The (101) surface of K3W2Co4As6 in Immm was studied in r2SCAN, where its work function Φ equals 3.53 eV.
the Be4LaCsN4(0 0 1) surface in P4/mbm (another cut) was studied in r2SCAN+rVV10 (remark: may be polar), where its E_surf equals 0.96 J/m2.
Sr2NBr in R-3m was studied in r2SCAN, where its volume per atom equals 24.5 Å^3/atom. In experiments on it, the volume is 24.37 Å³/atom (diffraction).
Within r2SCAN+rVV10, the AsClF4(1 1 0) surface in Imm2 (against: InP) is found to have an E_vac − E_VBM (slab's XC functional) of 9.36 eV and an electron affinity calculated with the slab's functional of 4.90 eV.
MgBaF4 in Cmc21 was studied in r2SCAN, where its net magnetization equals 0.00 Bohr magnetons per atom.
CsLiCl2 in P4/nmm was studied in TASK, where its calculated difference between the minimum direct gap and the fundamental gap with the TASK functional equals 0.17 eV.
Within RPBE, the Al2NiNd(0 1 0) surface in Cmcm is found to have an Ead of N using RPBE of -1.14 eV.
Within r2SCAN, CdCl2 in R-3m is found to have a r2SCAN high-frequency relative permittivity of 3.28.